Formula  Symmetry  Method  Remark  Result  experiment
GdY₃O₆  Ia-3, no. 206  r2SCAN meta-GGA  -  modulus of rigidity (G) 64 GPa; tensile modulus 169 GPa  -
NiPtRh₂O₆  R3, no. 146  r2SCAN+U  -  V/N 10.6 Å^3/atom  -
beta-silicon carbide  -  r2SCANh  -  calculated lowest direct bandgap 5.73 eV; volumetric mass density 3.24 g/cc; E_hull (compound itself excluded from the hull) -316 meV/atom  smallest direct gap = 6.0 eV (3C, 298 K), density = 3.21 g/cm³ (3C)
Fe₂Co₇Al₂B₈  Immm, no. 71  r2SCAN meta-GGA  -  bulk modulus 240 GPa  -
Sn₂GeAs₂  R-3m, no. 166  r2SCAN meta-GGA  -  majority-minus-minority spin polarisation of the current 0.00 %; min. plasma freq. over all directions 4.85 eV; largest principal plasma frequency 5.86 eV; resistivity × mean free path (ρλ) 18.7 10⁻¹⁶ Ω m²; ρλ along the best axis 15.2 10⁻¹⁶ Ω m²; ρ × λ (worst-case axis) 21.1 10⁻¹⁶ Ω m²  -
CsGdS₂  P6₃/mmc, no. 194  r2SCAN+rVV10  -  V/N 29.2 Å^3/atom  volume = 29.35 Å³/atom (293 K, diffraction)
Zn₃Al  R-3m, no. 166  r2SCAN, from the Fermi surface  -  average plasma frequency 10.00 eV  -
Be₂Zn₇As₆  P2₁, no. 4  r2SCAN meta-GGA  -  bulk modulus 74 GPa  -
Cr3Co2SiN  Fd-3m  r2SCAN meta-GGA  the magnetic order is undecided  net spin moment 0.00 μ_B/atom  -
Sc₃As₂Te  P-3m1, no. 164  r2SCAN+rVV10  -  bulk modulus 85 GPa  -
Ga₅P₃Se₃  Pmc2₁, no. 26  r2SCAN+rVV10  -  V/N 22.1 Å^3/atom  -
alpha-beryllium sulfate  -  r2SCAN+rVV10  -  net spin moment 0.00 μ_B/atom  -